First-principles data

argutite (germania) | HSE06 | calculated band-gap energy: 3.69 eV [experiment: band gap = 4.68 eV (rutile)]
tetragonal PdNiZr4 (space group P4/mmm, no. 123) | SevenNet-l3i5 (machine-learned potential) | bulk modulus B: 127 GPa
Sc6AlGaSi4 (space group C2/m), -0.8% biaxial strain in the (001) plane | PBEsol | lowest zone-center optical phonon frequency (negative if imaginary): 109.7 cm^-1
orthorhombic KTe (dipotassium ditelluride) (space group Pbam, no. 55), biaxially strained by -0.8% in the (001) plane | r2SCAN | maximum first-shell Te–neighbour separation r_max: 2.853 angstrom | εzz (z normal to the (001) plane): 0.354 %
tetragonal ordered Mg0.5Zn0.5S0.5Se0.5 (space group P-4m2, no. 115), biaxially strained by +3% in the (001) plane | r2SCAN | εzz (z normal to the (001) plane): -3.949 %
L11 PdAg (space group R-3m) | HSE06 | V/N: 16.2 Å^3/atom
orthorhombic molybdenum nickel boride | r2SCAN+SOC | V/N: 10.2 Å^3/atom [experiment: volume = 10.23 Å³/atom (diffraction)]
monoclinic MoNa2O2Se2 (space group C2/c, no. 15) | HSE06 (remark: doubtful: it relaxed to a cell whose proportions differ from the given one's by over 8%) | lowest zone-center optical phonon frequency (negative if imaginary): 37.50 cm^-1
hexagonal SnTiCu (space group P63mc, no. 186) | LDA | calculated band-gap energy: 0.00 eV
orthorhombic Ag4PdNi (space group Pmmm, no. 47), lattice parameters set to PtPdAg4 values | r2SCAN | lowest zone-center optical phonon frequency (negative if imaginary): 42.67 cm^-1
cubic SnCuAuMg (space group F-43m, no. 216) | HSE06 | calculated band-gap energy: 0.00 eV
monoclinic TlNaTeSe4 (space group Cm, no. 8) | r2SCAN | average of the 10 shortest interatomic distances from the Na site: 3.467 angstrom